compound; space group; case; method; remark; result; measured
FeSi-type ruthenium monosilicide; -; -; HSE06; doubtful: the step to a band edge, which was taken from another method's bands, may not hold here; calculated direct gap Eg,dir 0.802 eV; band gap 0.31 eV (activated resistivity)
trigonal InGa7Te3Se5; P3m1; -; PBE+D3(BJ); without LO-TO splitting; highest optical phonon frequency at Γ 298 cm-1; -
hexagonal tin germanide (SnGe); P63mc; -; PBEsol; -; energy relative to the R3m phase -45.59 meV atom⁻¹; -
nickelous oxide; -; atomically thin sheet, in-plane εxx = εyy = +2%; HSE06; doubtful: the run may have ended in a false, metastable or unconverged electronic or spin state; maximum site-projected spin moment 1.250 μ_B; -
tetragonal rubidium silver oxide (RbAgO); I4/mmm; (100)-plane biaxial strain: -1.5%, cell clamped out of plane; PBEsol; -; calculated band gap 1.50 eV; -
orthorhombic PSN; Amm2; +1.5% uniaxial strain parallel to [100]; PBEsol; doubtful; me* 0.95 m₀; -
SrPbZrTiO6; Pmm2; -; MACE-MPA-0 (machine-learned potential); without LO-TO splitting; highest optical phonon frequency at Γ 736 cm-1; -
orthorhombic Mg2Sn3S4Se; Imm2; -; PET-OMat-S (machine-learned potential); without LO-TO splitting; highest optical phonon frequency at Γ 281 cm-1; -
HfSiO4; P-3m1; -; HSE06@PBE; -; calculated band gap 5.47 eV; HfSiO4 (amorphous): band gap 6.0 eV
trigonal In4Te2SeS; P3m1; -; PBE+D3(BJ); -; "average nearest-neighbor distance 2.724 Å; a-axis length 4.160 Å; lattice parameter c 16.78 Å; avg. NN distance at the In site (4 neighbors) 2.749 Å"; -
rhombohedral Bi4S3Te3; R3m; -; PBE+D3(BJ); -; volume 29.2 Å^3/atom; -
rhombohedral BiSbSe3; R3m; -; PBE+D3(BJ); without LO-TO splitting; highest optical phonon frequency at Γ 193 cm-1; -
LiTl2FeF6; Fm-3m; -; PBE+U; -; a-axis length 8.391 Å; a = 8.329 Å (cubic elpasolite, high-pressure form)
trigonal calcium copper aluminum antimonide (CaCuAlSb2); P3m1; -; SevenNet-0 (machine-learned potential); -; volume 26.3 Å^3/atom; -
cubic HfZr intermetallic; Pm-3m; -; PBEsol; without LO-TO splitting; highest optical phonon frequency at Γ 158 cm-1; -
InGaAl2S6; Cm; -; MACE-MPA-0 (machine-learned potential); -; lowest zone-center optical phonon frequency (negative if imaginary) 53.96 cm-1; -
rhombohedral sodium tantalum niobium oxide (Na2TaNbO6); R3; -; r²SCAN; -; volume 11.9 Å^3/atom; -
PbCaZrTiO6; F-43m; -; r²SCAN; doubtful; mh* (harmonic average over directions) 1.501 m₀; -
monoclinic cobalt platinum nickel silicide (CoPtNi2Si4); Pm; +2% uniaxial strain parallel to [001]; optB88-vdW; -; average DOS within approximately ±0.2 eV of the Fermi level 0.282 states/eV per atom; -
SbFeO3; R3c; -; PBEsol; -; maximum site-projected spin moment 3.625 μ_B; -
hexagonal Ir5Ni intermetallic; P-6m2; -; PET-OMat-S (machine-learned potential); without LO-TO splitting; highest optical phonon frequency at Γ 244 cm-1; -
trigonal PbZnSSe; P3m1; at the lattice parameters of PbCdSSe; PBE+U; -; mh* (harmonic average over directions) 0.650 m₀; -
hexagonal Pd6AlBBi; P-6; under uniaxial strain of -3.6% in the [0001] direction, other dimensions fixed; PBEsol; -; calculated band gap 0.00 eV; -
trigonal magnesium zinc oxide (MgZn3O4); P3m1; (0001)-plane biaxial strain: -3.6%, cell clamped out of plane; RPBE; -; calculated band gap 1.51 eV; Mg0.25Zn0.75O (alloy, wurtzite, P63mc): band gap 3.8 eV (film, 300 K, optical absorption)
monoclinic Ga7AlAs6Sb2; Pm; -; PBE; -; calculated band gap 0.00 eV; -
orthorhombic TiNbGe2Si2; F222; -; vdW-DF; -; calculated band gap 0.00 eV; -
cubic NbFeBi intermetallic; F-43m; at the lattice parameters of NbFeSb; BLYP; -; "maximum site-projected spin moment 0.000 μ_B; Poisson's ratio (Hill) 0.350; longitudinal acoustic velocity (polycrystalline average) 4.808 km/s; polycrystalline shear wave velocity 2.307 km/s; Debye temperature (elastic) 292.3 K"; -
orthorhombic hafnium niobium titanium oxide (HfNbTi2O8); Cmm2; under +1.5% shear between [100] and [001]; WC; doubtful; "average DOS within approximately ±0.4 eV of the Fermi level 0.354 states/eV per atom; spin polarization around the Fermi energy 27.76 %"; -
hafnium titanium telluride (Hf3TiTe8); -; atomically thin sheet; LDA; doubtful; average DOS within approximately ±0.2 eV of the Fermi level 0.297 states/eV per atom; -
cubic Li2CdPb intermetallic; F-43m; -; PBEsol; -; formation energy -0.27 eV/atom; -
low-temperature 4H-strontium manganese trioxide; -; (001)-plane biaxial strain: +3%, cell clamped out of plane; SevenNet-l3i5+D3(BJ) (machine-learned potential); not the ground state; "energy relative to the unstrained structure 17.06 meV atom⁻¹; ⟨σ∥⟩ (tension positive) 6.981 GPa"; -
CdZnSe2; P63mc; +3% biaxial strain in the (0001) plane; PBEsol; -; calculated band gap 0.64 eV; unstrained CdZnSe2 (alloy, F-43m): band gap 2.1 eV (experimental value quoted from Adachi's 2009 compilation)